InGa5PAs5 (Cm), -1.5% isotropic strain within the (010) plane by GFN1-xTB (tight binding) => energy relative to the unstrained cell 3.985 meV/atom, mean in-plane stress, positive in tension -1.794 GPa
diruthenium phosphide (Ru2P) (Fm-3m) by PBEsol => lowest optical phonon at the zone centre (negative if imaginary) 211.5 cm⁻¹
WNbMo2 (Fm-3m) by MACE-MPA-0 (machine-learned potential) => lowest optical phonon at the zone centre (negative if imaginary) 174.2 cm⁻¹
6H-zinc sulfide by PBE => elastic constant C33 132.4 GPa, elastic constant C44 28.56 GPa, Poisson's ratio (Hill average) 0.294, longitudinal speed of sound in a polycrystal 5.323 km/s, transverse speed of sound in a polycrystal 2.875 km/s, elastic Debye temperature 351.0 K [measured: ZnS (F-43m): transverse speed of sound 2.78 km/s (from the shear modulus and density); ZnS (cubic, F-43m): Poisson's ratio 0.31 (polycrystal, 293 K); ZnS (phase not stated): longitudinal speed of sound 5.47 km/s; ZnS (zincblende, F-43m): Debye temperature 315 K]